At the r²SCAN level, TiIrCoAl (space group F-43m) (at 16 GPa) shows a softest optical mode frequency at q = 0 (negative if unstable) of 219.5 1/cm.

According to PET-OMat-S (machine-learned potential), Mn4Zn3GaSi4 (space group Amm2) has a bulk modulus B of 114 GPa.

According to r²SCAN, Sr4ZnAu (space group P4/mmm) has a density of states N(E) averaged over approximately E_F ± 0.4 eV of 1.129 states/eV per atom.

According to HSE, AlInTe2 (space group P4/mmm) has a density of states N(E) averaged over approximately E_F ± 0.4 eV of 0.367 states/eV per atom, a highest Γ-point phonon frequency of the simulation cell of 148.7 1/cm and a formation energy referenced to the Fm-3m phases of InTe and AlTe of 42.40 meV atom⁻¹.

At the PET-MAD-S 1.6 (machine-learned potential) level, Hg6S2TeSe3 (space group P1) shows a V/N of 29 Å^3/atom.

At the EV93 level, MgZrNi2 (space group Fm-3m) (+0.75% shear strain between [001] and [110]) shows a density of states N(E) averaged over approximately E_F ± 0.2 eV of 0.745 states/eV per atom and a mean Fermi speed of 4.416 10⁵ m/s.

According to GGA-PBEsol, Sr3AsBr3 (space group Pm-3m) has a softest optical mode frequency at q = 0 (negative if unstable) of 30.79 1/cm, an average ε_∞ of 5.055, a n_avg (long-wavelength limit, mean over directions) of 2.248 and an optical anisotropy Δn (n_e − n_o) of 0.000.

According to GGA-PBEsol, ordered Sr0.5Ca0.5Ag (space group Fm-3m) has a Debye temperature from elastic constants of 193.8 K.

At the PBEsol+DMFT level, TaCoIr2 (space group I-4m2) shows a largest long-lived d-shell local moment in the paramagnetic state of 0.246 μ_B, a largest instantaneous d-shell moment m_inst of 1.502 μ_B and a quasiparticle mass enhancement 1/Z of 1.204.

According to GFN1-xTB (tight binding), GeSi10C (space group P3m1) (+1.5% biaxial strain in the (11-20) plane) has a V/N of 21 Å^3/atom.

At the r²SCAN level, K2Na2OSe (space group P4mm) (+0.8% biaxial strain in the (100) plane) shows a softest optical mode frequency at q = 0 (negative if unstable) of -40.65 1/cm, an average ε_∞ of 3.379 and a n_avg (long-wavelength limit, mean over directions) of 1.838.

At the PET-OMAD-S (machine-learned potential) level, L12 TiZn3 (space group Pm-3m) shows a bulk modulus B of 92 GPa.

At the MACE-MPA-0 (machine-learned potential) level, CuAu-type copper indium sulfide (+3% biaxial strain in the (100) plane) shows a V/N of 23 Å^3/atom. Experiment gives unstrained CuInS2 (I-42d) a volume of 21.20 Å³/atom (diffraction).

At the MACE-MPA-0 (machine-learned potential) level, In2MnZnF6 (space group Fm-3m) (-1% biaxial strain in the (110) plane) shows a V/N of 15 Å^3/atom.

At the SCAN0 level, zircon-type hafnium silicate shows a computed band gap of 8.2 eV. Experimentally, HfSiO4 (amorphous) has a band gap of 6.0 eV.

According to r²SCAN, moganite (silica) (+1.5% biaxial strain in the (010) plane) has a strain energy per atom of 1.565 meV atom⁻¹ and an avg. in-plane stress (+ = tension) of 1.285 GPa.

According to PET-OMAD-S (machine-learned potential), TiCuRhGa (space group F-43m) (remark: without LO-TO splitting) has a highest Γ-point phonon frequency of 238 1/cm.

At the WC level, NbMo2Al9 (space group Fmmm) shows an enthalpy of formation of -0.3 eV atom⁻¹.

At the r²SCAN level, AlAsO4 (aluminum arsenate) (space group Cmmm) (remark: doubtful: two programs disagree under PBEsol) shows a computed lowest direct bandgap of 2.243 eV.

According to PET-OMat-S (machine-learned potential), Mn4FeGa (space group C2/m) has a V/N of 12 Å^3/atom.

At the HSE level, GaTaO4 (gallium tantalate) (space group C2/m) shows a computed band gap of 5.8 eV. As measured, GaTaO4 (P2/c) has a band gap of 4.61 eV (powder, diffuse reflectance).

At the GGA-PBEsol level, MoSi2C3 (space group P3m1) shows a bulk modulus B of 225 GPa.

At the PET-MAD-S 1.6 (machine-learned potential) level, CuSnPTe (space group R3m) shows a bulk modulus B of 59 GPa.

According to r²SCAN, SrPH (space group R3m) has a m_e* of 0.40 mₑ.